Crystal & Symmetry & Theory & Formation energy per atom [eV/atom] & experiment \\
\hline
CsLi₂TaS₄ & No. 40 & r2SCAN+rVV10 & -1.4 & - \\
MgTiSn & No. 129 & r2SCAN meta-GGA & -0.3 & - \\
Rb5S2Cl & P21/c & r2SCAN+rVV10 & -1.5 & - \\
Pb₄MgTi₂WO₁₂ & No. 139 & r2SCAN meta-GGA & -2.3 & - \\
ZnPt₃O₆ & No. 65 & r2SCAN+rVV10 & -0.9 & - \\
zircon-type cerium vanadate & - & r2SCAN+U & -3.2 & - \\
CsMgBi & No. 129 & GGA-PBE & -0.5 & - \\
TiCuAl & Cmcm & GGA-PBE & -0.3 & - \\
zirconium titanate (ZrTiO₄) & No. 181 & GGA-PBE & -3.1 & ZrTiO4 (alloy, Pbcn): formation enthalpy -2024 kJ/mol (298 K, oxide-melt solution calorimetry) \\
BaPdRuO₅ & No. 63 & r2SCAN meta-GGA & -1.5 & - \\
V₈O₇Cl₂ & No. 164 & r2SCAN+rVV10 & -2.1 & - \\
MgZnS₂ & No. 186 & r2SCAN meta-GGA & -1.2 & - \\